rev-vdW-DF2 gives 1T-TiS2 (P-3m1) (-1% biaxial strain in the (0001) plane) an average volume per atom of 18 Å³ per atom. Experiment gives unstrained TiS2 (P-3m1) a volume of 18.96 Å³/atom (diffraction).
r2SCAN meta-GGA gives a freestanding sheet of ordered Hf0.5Zr0.5S2 (-3% biaxial strain in its plane) a conduction band minimum below the vacuum level of 5.3 eV.
Stillinger-Weber (force field) predicts that a freestanding sheet of MoSeTe (+3% uniaxial strain along a shortest lattice vector) has a lowest ω_opt(Γ) (< 0 if imaginary) of 136.1 1/cm.
PET-OMat-S (machine-learned potential) gives GdPt2AgZn2 (Imm2) (-1.2% biaxial strain in the (001) plane) an energy difference ΔE with respect to the unstrained lattice of 2.722 meV atom⁻¹ and a mean in-plane stress σ∥ (positive = tensile) of -2.131 GPa.
GGA-PBEsol gives Hg2CuAuSi2 (#22) an E_form of 0.2 eV per atom.
PET-OMAD-S (machine-learned potential) predicts that Li2AgIn (Fm-3m) has a lowest ω_opt(Γ) (< 0 if imaginary) of 84.75 1/cm.
rev-vdW-DF2 predicts that VCrS4 (#187) (-0.75% biaxial strain in the (0001) plane) has a net spin moment of 0.1 μ_B/atom.
PET-OMat-S (machine-learned potential) gives ordered Al0.5In0.5Sb0.625As0.375 (#156) an E_form of -0.2 eV per atom.
GGA-PBE gives a freestanding sheet of GeBi2S2Te2 (+3.2% uniaxial strain in its plane, at right angles to a shortest lattice vector, other dimensions held) an energy difference ΔE with respect to the unstrained lattice of 4.658 meV atom⁻¹ and a uniaxial stress (tension positive) of 2.176 N/m.
MACE-MPA-0 (machine-learned potential) gives AlCu2Ti (#123) (remark: doubtful: it relaxed to a cell whose proportions differ from the given one's by over 8%) an arithmetic mean of the Voigt and Reuss shear moduli of 55.79 GPa, a Hill-averaged Young's modulus of 144.6 GPa, a c11 of 185.3 GPa, a c12 of 107.7 GPa, a c13 of 95.91 GPa and a c33 of 124.9 GPa.
GGA-PBEsol predicts that MgCd2ZnS4 (Pm) (+2.4% biaxial strain in the (001) plane, other dimensions held) has a mh* (harmonic average over directions) of 0.445 m_0, an energy difference ΔE with respect to the unstrained lattice of 11.05 meV atom⁻¹ and a mean in-plane stress σ∥ (positive = tensile) of 3.092 GPa.
rigid-ion Morse (force field) predicts that SnSi2O6 (#21) has an average volume per atom of 17 Å³ per atom.
r2SCAN meta-GGA gives Ti2CN (#164) (remark: without LO-TO splitting) an ω_max(Γ) of 744 1/cm.
GGA-PBEsol predicts that Al3In2N2As3 (#160) has an average volume per atom of 19 Å³ per atom.
DFT-LDA predicts that AlCu2Co (#123) (on the lattice of RuCu2Al) has a DOS within ~0.2 eV of EF of 0.969 states/eV per atom, an average band velocity magnitude at EF of 2.500 10⁵ m/s, a spin polarisation of the electronic states near the Fermi level of -57.91 % and a maximum atom-resolved spin moment of 1.284 μB.
PET-MAD-S 1.6+D3(BJ) (machine-learned potential) predicts that Al2GaAs3 (#156) (+1.2% biaxial strain in the (0001) plane) (remark: without LO-TO splitting) has an ω_max(Γ) of 380 1/cm.
PET-MAD-S 1.6 (machine-learned potential) predicts that InAgTe2 (#160) (+1.6% biaxial strain in the (11-20) plane) has an average volume per atom of 35 Å³ per atom. Measurements on unstrained InAgTe2 (I-42d) find a volume of 33.02 Å³/atom (diffraction).
PW91 predicts that a sheet of BP has a conduction band minimum below the vacuum level of 4.2 eV.
GGA-PBE predicts that Ga2AlP3 (P3m1) (on the lattice of Ga2AlAs3) has a calculated band gap of 1.2 eV.
WC predicts that Pt3B (#62) has a DOS within ~0.4 eV of EF of 0.506 states/eV per atom.
rigid-ion Morse (force field) predicts that Ba2SrO3 (P-3m1) (remark: without LO-TO splitting) has an ω_max(Γ) of 437 1/cm.
SCAN gives ordered GeSe0.75Te0.25 (#6) (-1.2% biaxial strain in the (001) plane) a calculated band gap of 0.4 eV.
GGA-PBE gives a sheet of CdGeCl6 (on the lattice of CdSiCl6) an ionization potential of 7.7 eV.
PET-OMAD-S (machine-learned potential) predicts that SnGe3 (P3m1) has an E_form of 0.0 eV per atom.
GGA-PBE predicts that CuO (#131) (+0.75% biaxial strain in the (001) plane) has a cell parameter a of 2.975 angstrom, a cell parameter along the c axis of 5.133 angstrom, a mass per unit volume of 5.817 g/cm³, an average distance from each atom to its closest neighbor of 1.964 angstrom, a shortest Cu nearest-neighbour distance of 1.964 angstrom and a longest Cu–neighbour distance in the first coordination sphere of 1.964 angstrom. In the lab, unstrained CuO (tenorite, C2/c) shows a density of 6450 kg/m³.
GGA-PBE gives WHfLi2O6 (#146) (+4.5% shear strain between [0001] and [1-100]) an average distance from each atom to its closest neighbor of 1.949 angstrom, a shortest O nearest-neighbour distance of 1.867 angstrom and a longest O–neighbour distance in the first coordination sphere of 2.441 angstrom.
WC gives NbBiBa2O6 (#123) an E_form of -2.5 eV per atom.
rVV10 gives L12 Fe3Pt (#221) an average volume per atom of 13 Å³ per atom. Measurements on it find a volume of 14.49 Å³/atom (diffraction).
GGA-PBE predicts that tetragonal HfO2 has a calculated band gap of 4.7 eV. Experimentally, HfO2 (phase not stated) has a band gap of 6.0 eV (gate oxide).
GW (G0W0 from PBE) gives rock-salt MgS (Fm-3m) a calculated minimum direct band gap of 5.060 eV.
PBE+D3(BJ) gives GaAl3Sr (#65) (remark: doubtful: it includes the strain energy of another functional's geometry) an energy difference ΔE with respect to the I-4m2 ordered configuration of -33.83 meV atom⁻¹.
GGA-PBEsol gives ordered In0.75Ga0.25P0.75Sb0.25 (#25) (+3.38% shear strain between [001] and [100]) an average distance from each atom to its closest neighbor of 2.498 angstrom, a shortest Sb nearest-neighbour distance of 2.735 angstrom and a longest Sb–neighbour distance in the first coordination sphere of 2.761 angstrom.